[DFT (LDA)] antiperovskite Sc3InN [Pm-3m], at 1.5 GPa: mean atomic volume = 16.6 Å³ per atom; vs measured: Sc3InN (Pm-3m) at ambient pressure: volume 17.60 Å³/atom (diffraction)
[DFT-PBEsol] NbCuO3 [No. 14], +1.6% biaxial strain in (100), no Poisson relaxation: calculated smallest valence-to-conduction band gap at the same k-point = 0.810 eV; vs measured: unstrained NbCuO3 (C2/m): smallest direct gap 2.09 eV (powder, diffuse reflectance)
[DFT-PBEsol] WCu3 [I4/mmm]: N(E) within ~0.4 eV of E_F = 0.617 states/eV per atom
[DFT-PBEsol] CrWZrC [No. 187]: unit-cell edge length a = 2.931 Å, unit-cell parameter c = 14.38 Å, D_calc = 10.53 g/cm^3, mean nearest-neighbour (NN) spacing = 2.249 Å
[DFT-PBEsol] Y2Zn2Cd [P4/mbm]: ΔE_f = -0.37 eV atom⁻¹
[PET-MAD-S 1.6 (machine-learned potential)] CdHgSTe [No. 160]: ΔE_f = -0.41 eV atom⁻¹
[DFT (LDA)] PdTl2S2 [No. 36]: calculated band gap E_g = 0.00 eV
[HSE06+D3(BJ)] W3Se5Te [No. 8]: calculated smallest valence-to-conduction band gap at the same k-point = 1.962 eV